First-principles data

Formula & Space group & Theory & Remark & Result & experiment \\
\hline
Ta4FeCoO12 & Cmmm & HSE06 hybrid DFT & - & magnitude of the largest Fe magnetic moment within atomic spheres 3.49 μB; magnitude of the largest Co magnetic moment within atomic spheres 2.65 μB & - \\
Sn2CeLiBr8 & P2/m & HSE06 hybrid DFT & - & magnitude of the largest Ce magnetic moment within atomic spheres 0.99 μB & - \\
W2VTaS8 & Pmm2 & HSE06 hybrid DFT & - & magnitude of the largest V magnetic moment within atomic spheres 0.91 μB; magnitude of the largest W magnetic moment within atomic spheres 0.22 μB & - \\
TiAlCa2O6 & P21/c & HSE06 hybrid DFT & - & magnitude of the largest O magnetic moment within atomic spheres 0.18 μB & - \\
NbNaKCl6 & P-31c & HSE06 hybrid DFT & - & magnitude of the largest Nb magnetic moment within atomic spheres 0.64 μB & - \\
NiTe2 & Pa-3 & HSE06 hybrid DFT & - & magnitude of the largest Ni magnetic moment within atomic spheres 1.25 μB & - \\
Mo2AcSrO8 & I-4m2 & HSE06 hybrid DFT & - & magnitude of the largest Mo magnetic moment within atomic spheres 0.44 μB & - \\
K2FeMo2O8·2H2O & P-1 & HSE06 hybrid DFT & - & magnitude of the largest Fe magnetic moment within atomic spheres 3.48 μB & - \\
HgCs2F6 & P63mc & HSE06 hybrid DFT & - & magnitude of the largest Hg magnetic moment within atomic spheres 0.59 μB; magnitude of the largest F magnetic moment within atomic spheres 0.26 μB & - \\
VFe2KCl8 & P-1 & HSE06 hybrid DFT & - & magnitude of the largest Fe magnetic moment within atomic spheres 3.46 μB; magnitude of the largest V magnetic moment within atomic spheres 1.73 μB & - \\
LuFeO3 & P63cm & HSE06 hybrid DFT & - & magnitude of the largest Fe magnetic moment within atomic spheres 3.91 μB; magnitude of the largest O magnetic moment within atomic spheres 0.13 μB & ordered moment = 2.84 μB (for Fe, 6 K, neutron diffraction) \\
VSn2NaBr8 & P2/m & HSE06 hybrid DFT & - & magnitude of the largest V magnetic moment within atomic spheres 1.84 μB & - \\
NaNiAl3Cl12 & P21/c & HSE06 hybrid DFT & - & magnitude of the largest Ni magnetic moment within atomic spheres 1.69 μB & - \\
Cs2Co3F8 & C2/m & HSE06 hybrid DFT & - & magnitude of the largest Co magnetic moment within atomic spheres 2.65 μB & - \\
CeNa2KCl8 & P2/m & HSE06 hybrid DFT & - & magnitude of the largest Cl magnetic moment within atomic spheres 0.34 μB & - \\
Al3NiLa4O12 & I4/mmm & HSE06 hybrid DFT & - & magnitude of the largest Ni magnetic moment within atomic spheres 0.86 μB & - \\
Sr3AtO6 & R-3 & HSE06 hybrid DFT & - & magnitude of the largest O magnetic moment within atomic spheres 0.14 μB & - \\
Al2FeO4 & P1 & HSE06 hybrid DFT & - & magnitude of the largest Fe magnetic moment within atomic spheres 3.38 μB & - \\
ordered Rb0.5K0.5OsO4 & I-4m2 & HSE06 hybrid DFT & - & magnitude of the largest Os magnetic moment within atomic spheres 0.33 μB & - \\
CuBaO2 & R-3m & HSE06 hybrid DFT & - & magnitude of the largest Cu magnetic moment within atomic spheres 0.54 μB; magnitude of the largest O magnetic moment within atomic spheres 0.21 μB & - \\
Cu3HoBa2O6 & P4/mmm & HSE06 hybrid DFT & 4f moments left out & magnitude of the largest Cu magnetic moment within atomic spheres 0.67 μB & - \\
Fe2NaCl6 & C2 & HSE06 hybrid DFT & - & magnitude of the largest Fe magnetic moment within atomic spheres 3.92 μB; magnitude of the largest Cl magnetic moment within atomic spheres 0.17 μB & - \\
Li2MnV(PO4)2(OH)2 & P-1 & HSE06 hybrid DFT & - & magnitude of the largest Mn magnetic moment within atomic spheres 3.38 μB; magnitude of the largest V magnetic moment within atomic spheres 1.57 μB & - \\
Ce2NBr3 & I41/a & HSE06 hybrid DFT & - & magnitude of the largest Ce magnetic moment within atomic spheres 0.94 μB & - \\